First-principles data

compound & symmetry & system & functional & remark & highest Γ-point phonon frequency [cm^-1] & expt. \\
\hline
LaTiAsO6 & P312 & - & SevenNet-l3i5 (machine-learned potential) & without LO-TO splitting & 662 & - \\
B1 indium nitride & - & +1.5% equibiaxial strain in (001), other strain components zero & SevenNet-0 (machine-learned potential) & without LO-TO splitting & 274 & InN (F-43m): highest zone-centre phonon 457 cm⁻¹ (film, Raman scattering) \\
HfTiSe2Te2 & P2/m & - & MACE-MPA-0 (machine-learned potential) & without LO-TO splitting & 227 & - \\
ZrTi & Pm-3m & P = 15 GPa & PET-OMat-S (machine-learned potential) & without LO-TO splitting & 247 & - \\
LuGdIn2 & Fm-3m & - & MACE-MPA-0 (machine-learned potential) & without LO-TO splitting & 104 & - \\
ScInN2 & R-3m & - & DFT (PBEsol) & without LO-TO splitting & 578 & - \\
Mg4CdZnO6 & P2/m & - & SevenNet-0+D3(BJ) (machine-learned potential) & without LO-TO splitting & 620 & - \\
CoAl3 & Pm-3m & -1.2% [111] uniaxial strain & EAM (force field) & without LO-TO splitting & 384 & - \\
HfZrTi2O8 & Pmm2 & - & MACE-MPA-0+D3(BJ) (machine-learned potential) & without LO-TO splitting & 637 & - \\
HfSnSe4 & Imma & keeping the HfSnS4 lattice & DFT (PBEsol) & without LO-TO splitting & 238 & - \\
Ga3AlAs4 & I-42m & - & GFN1-xTB (tight binding) & without LO-TO splitting & 323 & - \\
h-BN & P63/mmc & -2.4% uniaxial strain along [11-20] & GFN1-xTB (tight binding) & without LO-TO splitting & 1320 & unstrained BN (hexagonal, AA' stacking, P63/mmc): highest zone-centre phonon 1366 cm⁻¹ (Raman spectroscopy) \\
Pb2ZrSnO6 & P4/mmm & - & DFT (PBE) & without LO-TO splitting & 716 & - \\
NaLaFeTaO6 & F-43m & - & PET-OMat-S (machine-learned potential) & without LO-TO splitting & 839 & - \\
In3Sn & C2/m & - & DFT (PBEsol) & without LO-TO splitting & 111 & - \\
Sn2ScIn & Fm-3m & - & PET-OMAD-S (machine-learned potential) & without LO-TO splitting & 102 & - \\
WMoSe4 & P-6m2 & biaxially strained by -1.5% in the (0001) plane & GFN1-xTB (tight binding) & without LO-TO splitting & 311 & - \\
ZrAgZnC2 & I-4m2 & biaxially strained by -2.4% in the (001) plane & PET-OMAD-S (machine-learned potential) & without LO-TO splitting & 659 & - \\
BaCaO2 & P4/mmm & - & MACE-MPA-0 (machine-learned potential) & without LO-TO splitting & 336 & - \\
CuFeSn2O6 & R3 & - & DFT (PBE) & without LO-TO splitting & 553 & - \\
magnesium antimonide & P-3m1 & biaxially strained by -0.5% in the (11-20) plane & PET-OMat-S (machine-learned potential) & without LO-TO splitting & 239 & - \\
omega-Nb & P6/mmm & - & GFN1-xTB (tight binding) & without LO-TO splitting & 140 & - \\
TaNbP2 & Imm2 & +0.5% uniaxial strain along [100] & DFT (PBEsol) & doubtful: the k-mesh, or the interpolation on it, may be too coarse; without LO-TO splitting & 399 & - \\
wurtzite AlAs & P63mc & +3% biaxial strain in the (0001) plane, other dimensions held & revPBE+D3(BJ) & without LO-TO splitting & 356 & unstrained AlAs (zinc blende, F-43m): highest zone-centre phonon 363 cm⁻¹ (Raman) \\
SiGe & P63mc & - & GFN1-xTB (tight binding) & without LO-TO splitting & 438 & Si0.5Ge0.5 (diamond-type random alloy, Fd-3m): highest zone-centre phonon 490 cm⁻¹ (film, 300 K, Raman scattering) \\
Hf2SnGeO8 & Immm & +1.2% uniaxial strain along [100] & DFT (PBEsol) & without LO-TO splitting & 781 & - \\
RuMoCN & P3m1 & - & SevenNet-l3i5 (machine-learned potential) & without LO-TO splitting & 724 & - \\
Fe5Cu4Pt & P4/mmm & - & PET-OMat-S (machine-learned potential) & without LO-TO splitting & 259 & - \\
LiZnP & F-43m & +1% biaxial strain in the (001) plane & DFT (PBEsol) & without LO-TO splitting & 376 & unstrained LiZnP (F-43m): highest zone-centre phonon 363 cm⁻¹ (Raman scattering) \\
Cd3Zn3TeS2Se3 & P31m & - & DFT (PBE) & without LO-TO splitting & 277 & - \\
yttrium phosphide & Fm-3m & - & rev-vdW-DF2 & without LO-TO splitting & 248 & - \\
InGaS2 & R3m & - & SevenNet-l3i5+D3(BJ) (machine-learned potential) & without LO-TO splitting & 312 & - \\